Calculated properties

crystal; space group; case; method; remark; highest zone-center phonon frequency [cm-1]; experimental value
trigonal In3Ga3Sb5As; P3m1; -; r²SCAN; without LO-TO splitting; 219; -
tetragonal Sc2GaAlN4; P4/mmm; external pressure of 3 GPa; r²SCAN; without LO-TO splitting; 764; -
tetragonal cadmium(II) selenide; P42/mnm; shear strain of +2.4% between the [110] and [001] directions; WC; without LO-TO splitting; 206; -
Mg4PdAl; I422; -; LDA; without LO-TO splitting; 349; -
orthorhombic VWB4; Immm; -; HSE06; without LO-TO splitting; 898; -
hexagonal TiV4AlC2; P-6m2; -; PBEsol; without LO-TO splitting; 710; -
Zr2As; I4/mmm; -; PBEsol; without LO-TO splitting; 278; -
rhombohedral Pb4MgS5; R-3m; external pressure of 1 GPa; PBEsol; without LO-TO splitting; 280; -
cubic indium(III) nitride; -; -; PET-OMat-S+D3(BJ) (machine-learned potential); without LO-TO splitting; 448; InN (F-43m): highest zone-centre phonon = 457 cm⁻¹ (film, Raman scattering)
cubic YCo4Ga; F-43m; -; HSE06; without LO-TO splitting; 307; -
tetragonal La3ZnSn2; P4/mmm; -; PET-MAD-S 1.6 (machine-learned potential); without LO-TO splitting; 133; -
trigonal ordered Sn0.2Si0.8C; P3m1; -; r²SCAN; without LO-TO splitting; 937; -
orthorhombic BaAgZn2Ga; Imm2; -; LDA; without LO-TO splitting; 197; -
B3 magnesium sulphide; -; -; rev-vdW-DF2; without LO-TO splitting; 333; MgS (Fm-3m): highest zone-centre phonon = 240 cm⁻¹ (infrared spectroscopy)
tetragonal SrCr2C2; I4/mmm; ε_biax = -0.5% in the (001) plane; r²SCAN; without LO-TO splitting; 574; -
rhombohedral ordered AlSe0.5S0.5; R3m; -; rev-vdW-DF2; without LO-TO splitting; 465; -
MoSi2-type Au2Al; -; -; vdW-DF3-opt2; without LO-TO splitting; 188; -
cubic double perovskite Ba2BiTaO6; -; -; PBEsol; without LO-TO splitting; 804; -
cubic Ti6In2N; Fm-3m; -; HSE06; without LO-TO splitting; 500; -
rhombohedral Pb4SnS4Se; R-3m; +2% (0001) biaxial strain, out-of-plane dimension fixed; r²SCAN; without LO-TO splitting; 220; -
trigonal Ba3FeBi2O9; P-3m1; -; PET-OMat-S (machine-learned potential); without LO-TO splitting; 605; -
tetragonal MgIrZn2; P4/mmm; -; PBEsol; without LO-TO splitting; 319; -
monoclinic K2AcLaS4; P2/m; -; r2SCAN+D3(BJ); without LO-TO splitting; 258; -
tetragonal NbAg2Cu; P4/mmm; -; HSE06; without LO-TO splitting; 188; -
tetragonal Pd4Ni; I4/mmm; uniaxial strain ε = -1% along [110]; MACE-MPA-0 (machine-learned potential); without LO-TO splitting; 221; -
SbNO; I212121; -; PET-OMAD-S (machine-learned potential); without LO-TO splitting; 817; -
orthorhombic SrAuZn2Ga; Imm2; -; HSE06; without LO-TO splitting; 169; -
monoclinic AgCuGa2S2Te2; C2; at the lattice parameters of AgCuIn2S2Te2; PET-OMAD-S+D3(BJ) (machine-learned potential); without LO-TO splitting; 266; -
tetragonal VSbO5; P4/nmm; -; r2SCAN+D3(BJ); without LO-TO splitting; 996; -
cubic NaAg3HfS4; P-43m; shear strain of +3.38% between the [001] and [110] directions; PBEsol; without LO-TO splitting; 371; -
orthorhombic Ga6AlAsSb6; Imm2; uniaxial strain ε = -0.5% along [100]; HSE06; without LO-TO splitting; 331; -
LaSbO4; C2/c; on the lattice of LaBiO4; r²SCAN; without LO-TO splitting; 676; -